Simulation summary

formula  symmetry  case  method  remark  result  experiment
Co₂RhNiP₂  P-62m  at a pressure of 15 GPa  PBE  -  cell volume per atom 10.9 Å³/atom  -
Pb2HfTiO6  P4/mmm  -  PBEsol  -  calculated min. direct gap 1.613 eV  -
BiTeCl  P63mc  +1.6% biaxial strain in the (0001) plane  PBE0  -  calculated min. direct gap 2.237 eV  unstrained BiTeCl (polar hexagonal layered, P63mc): band gap = 0.7 eV (optical spectroscopy)
WSTe  Cm  under uniaxial strain of -0.8% in the [100] direction  LDA  -  hole effective mass mh* harmonically averaged over directions 0.987 m_e  -
InGa3P4  Cm  -  GLLB-SC  -  conduction-band effective mass 0.16 m_e  -
MnCoNi₆  P4/mmm  -  PBE  -  cell parameter a 3.545 Å; unit-cell edge length c 7.113 Å; ρ_calc 8.660 g/cm³; average nearest-neighbor distance 2.487 Å; d_min(Ni–first shell) 2.481 Å; maximum distance from Ni to its first-shell neighbors 2.541 Å  -
Sr₄Bi₃  I-43d  +2.4% strain along [111], no Poisson relaxation  PBEsol  doubtful  density of electronic states g(E) within roughly 0.4 eV on either side of the Fermi level 0.552 states/eV per atom  -
BaSe3  P-421m  +3% uniaxial strain along [100]  PBEsol  -  unit-cell edge length c 4.110 Å; ρ_calc 5.715 g/cm³; average nearest-neighbor distance 2.628 Å; d_min(Ba–first shell) 3.304 Å; maximum distance from Ba to its first-shell neighbors 4.110 Å; mean transverse strain ε_trans -1.021 %  unstrained BaSe3 (BaS3 type, P-421m): density = 5.52 g/cm³ (X-ray powder diffraction); unstrained BaSe3 (P-421m): a = 7.287, c = 4.252 Å (single crystal, single-crystal X-ray diffraction)
CuNiAl₃  P3m1  -  PBE  -  cell volume per atom 14.4 Å³/atom  -
α-sodium aluminate  -  (0001) plane strained biaxially by -1.2%  GW (G₀W₀@PBEsol)  -  calculated electronic band gap 7.53 eV  -
Pb₂ZrRuO₆  Fm-3m  -  SCAN  doubtful: it includes the strain energy of another functional's geometry  E_f -1.93 eV atom⁻¹  -
iron selenide  R-3m  -  PBEsol  -  cell volume per atom 15.4 Å³/atom  FeSe (P4/nmm): volume = 19.66 Å³/atom (295 K, diffraction)
SnMoTe4  P-3m1  -  rev-vdW-DF2  -  calculated electronic band gap 0.00 eV  -
LiAlO2  P41212  +0.8% biaxial strain in the (001) plane  PBEsol  -  out-of-plane strain ε⊥ for the (001) orientation -0.648 %  -
SnGe  Pmma  at a pressure of 6 GPa  MS2  -  cell volume per atom 26.2 Å³/atom  -
Pb₃SnI₈  P3m1  -  r2SCAN  -  conduction-band effective mass 0.41 m_e  -